First-principles data

[DFT (LDA)] orthorhombic C7BrF4N [Pna21], under 2 GPa pressure: effective mass of electrons = 2.43 m_e
[hybrid DFT (HSE06)] monoclinic SnPb2SrTe3S [Pm], uniaxially strained by -2% along [100]: effective mass of electrons = 0.31 m_e
[EAM (force field)] TiTaCo3Ag [R3m]: V/N = 14 Å3/atom
[rVV10] C6F8O4 [P-1], at 3 GPa: wavenumber of the lowest-lying optical phonon at the Brillouin zone centre (negative if imaginary) = 70.46 cm^-1
[r2SCAN+D3(BJ)] tetragonal CSe2 [P42/mnm], [110], [001] shear strain component = +2.25%: total energy per atom referenced to zero strain = 0.182 meV/atom, shear stress = 0.079 GPa
[rVV10] orthorhombic ErSBr [Pmmn] (remark: without LO-TO splitting): highest Γ-point phonon frequency = 292 cm^-1
[hybrid DFT (HSE06)] Mn2NiMoO6 [R3] (remark: doubtful): largest local spin magnetic moment μ_spin = 4.422 Bohr magnetons
[MS1] rhombohedral Ge7Si6C [R3m] (remark: doubtful: it includes the strain energy of another functional's geometry): formation energy per atom = 0.2 eV atom⁻¹
[DFT (PBEsol)] orthorhombic TaKO3 [Cmmm]: effective mass of electrons = 0.46 m_e; vs measured: TaKO3 (Pm-3m): electron mass 0.5 m_e (density-of-states, degenerate n-type, Schottky barrier tunnelling)
[DFT (r2SCAN)] trigonal W4V2C3N3 [P3m1], at the lattice parameters of Nb2W4C3N3: theoretical bandgap = 0.0 eV
[r2SCAN+D4] monoclinic CH7N7O4 [Pc], (001) in-plane biaxial strain of -1% (remark: doubtful): effective mass of electrons = 6.38 m_e
[AM05] rhombohedral Hf6NO [R-3]: DOS within ~0.2 eV of E_F = 0.496 states/eV per atom
[rVV10] orthorhombic ZnS [Cmcm] (remark: doubtful: the gap is so narrow that the bands may be inverted): effective mass of electrons = 0.51 m_e; vs measured: ZnS (phase not stated): electron mass 0.28 m_e (at Γ)
[DFT (PBEsol)] monoclinic Pt6Ca2Si [C2/m]: compression modulus = 165 GPa
[DFT (r2SCAN)] orthorhombic Mg2Si [Pnma], uniaxially strained by -0.8% along [001]: V/N = 19 Å3/atom; vs measured: unstrained Mg2Si (Fm-3m): volume 21.22 Å³/atom (diffraction)
[r2SCAN-L] antiperovskite InSc3N, (111) in-plane biaxial strain of +2.4%: V/N = 18 Å3/atom; vs measured: unstrained InSc3N (Pm-3m): volume 17.60 Å³/atom (diffraction)
[DFT (r2SCAN)] trigonal ordered Hg0.125Cd0.875S0.75Se0.25 [P3m1]: formation energy per atom = -0.7 eV atom⁻¹
[r2SCAN+rVV10] ScMnPt4 [F-43m]: net magnetization = 0.8 Bohr magnetons per atom
[LAK] Zr2NiBiP [P63/mmc]: DOS within ~0.2 eV of E_F = 0.766 states/eV per atom
[hybrid DFT (HSE06)] LaBi2O4Cl [P4/mmm], +0.5% biaxial strain in the (001) plane: optical absorption threshold at 10 per micron = 4.113 eV, spectral reflectance at 589 nm = 15.59 %, real part of the complex refractive index at 589 nm = 2.305, extinction coefficient κ (λ = 589 nm) = 0.000, real part of the complex refractive index at 193 nm = 2.776, extinction coefficient κ (λ = 193 nm) = 1.269
[DFT (PBEsol)] α-Al4SiC4, under 3 GPa pressure: V/N = 11 Å3/atom; vs measured: Al4SiC4 (P63mc) at ambient pressure: volume 11.20 Å³/atom (298 K, diffraction)
[DFT (PBEsol)] rhombohedral ordered In0.25Sc0.75N [R3m], (0001) in-plane biaxial strain of +3.6% (remark: doubtful: two programs disagree under PBEsol): total energy per atom referenced to zero strain = 28.60 meV/atom
[hybrid DFT (HSE06)] NpPd2Si2 [I4/mmm] (remark: not the ground state): net magnetization = 0.9 Bohr magnetons per atom
[PET-MAD-S 1.6 (machine-learned potential)] cubic ZnMo2O4 [Fd-3m], uniaxially strained by -0.75% along [110]: V/N = 11 Å3/atom
[DFT (PBEsol)] orthorhombic CuAu7 [Fmmm] (remark: without LO-TO splitting): highest Γ-point phonon frequency = 160 cm^-1
[PET-OMat-S (machine-learned potential)] tetragonal MnMg4STe4 [I-4]: elastic stiffness c44 = 17.98 GPa, ν_H = 0.354, longitudinal sound velocity v_l (polycrystalline) = 3.840 km/s, shear sound speed (polycrystalline) = 1.827 km/s, Debye temperature from elastic wave velocities = 194.1 K
[DFT (PBEsol)] orthorhombic Ga2CaSe2Te2 [Cccm]: V/N = 28 Å3/atom
[DFT (PBEsol)] tetragonal Ag5Hf2 [I4/mmm]: crystal density = 11.77 g/cc, average nearest-neighbor distance = 2.879 angstrom, unit-cell edge length a = 3.047 angstrom, cell parameter along the c axis = 27.25 angstrom, average distance from the Hf site to its 12 nearest neighbors = 3.017 angstrom
[DFT (PBEsol)] cubic Cu3CeB [Pm-3m], at the lattice parameters of CeRh3B (remark: doubtful): net magnetization = 0.2 Bohr magnetons per atom
[DFT (PBEsol)] hexagonal Ru2Ge [P63/mmc]: net magnetization = 0.3 Bohr magnetons per atom
[SevenNet-l3i5 (machine-learned potential)] monoclinic Sn2PdAu4Ag [Pm], Pm chemical order, 56% hetero-pairs: E − E(Pmm2 ordering) = 4.401 meV/atom
[N12] orthorhombic Al3Sc2P3S3 [Pmm2]: theoretical minimum direct energy gap = 2.176 eV